formula & space group & theory & result & experiment \\
\hline
Ba$_2$Sc$_2$O$_5$ & Pbam, #55 & r2SCAN meta-GGA & magnetic moment 0.00 μB/atom & - \\
ScTiGe$_2$ & Amm2, #38 & r2SCAN meta-GGA & volume 17.4 Å³/atom & - \\
NH$_4$PBr$_3$Cl & P$\bar{1}$, #2 & r2SCAN+D4 & formation energy -0.55 eV/atom & - \\
Au2In2Bi & P63/mmc & r2SCAN meta-GGA & shear modulus 17 GPa; Young's modulus 48 GPa & - \\
VReCl$_6$ & P312, #149 & r2SCAN+U & volume 24.8 Å³/atom & - \\
ScAl$_3$O$_6$ & R3, #146 & r2SCAN meta-GGA & density 4.01 g/cm³; energy above competing phases 56 meV/atom; cohesive energy 6.57 eV/atom & - \\
TlIF$_4$ & I4/mcm, #140 & r2SCAN meta-GGA & volume 20.8 Å³/atom & - \\
RbAg3O2 & Cmme & r2SCAN meta-GGA & formation energy -0.46 eV/atom & - \\
LiFe2VO6 & R3 & r2SCAN+U & magnetic moment 0.00 μB/atom & - \\
RbBeAs & C2/m, #12 & HSE06 hybrid DFT & theoretical band gap 2.25 eV & - \\
ScMgMn$_2$Ni$_8$ & P$\bar{4}$m2, #115 & r2SCAN meta-GGA & formation energy -0.27 eV/atom & - \\
orthorhombic LaFeO$_3$ & - & HSE06 hybrid DFT & largest atomic moment 3.97 μB; magnetisation 0.00 T; lead of parallel spins over the best other order -215 meV per magnetic atom & ordered moment = 3.9 μB (orthorhombic perovskite, for Fe), saturation magnetisation = 0.008294 T (weak ferromagnetism of canted antiferromagnet) \\
AgCa$_2$YSe$_4$ & Cmmm, #65 & HSE06 hybrid DFT & theoretical least direct gap 2.95 eV & - \\
EuIrSn$_2$ & Cmcm, #63 & r2SCAN meta-GGA & bulk modulus 79 GPa & - \\
NiCoO$_2$ & P4/mmm, #123 & HSE06 hybrid DFT & theoretical band gap 3.74 eV & - \\
Pb4PrTe5 & R-3m & r2SCAN meta-GGA & density 7.57 g/cm³; energy above competing phases 79 meV/atom; states at Fermi level 0.46 per eV per atom & - \\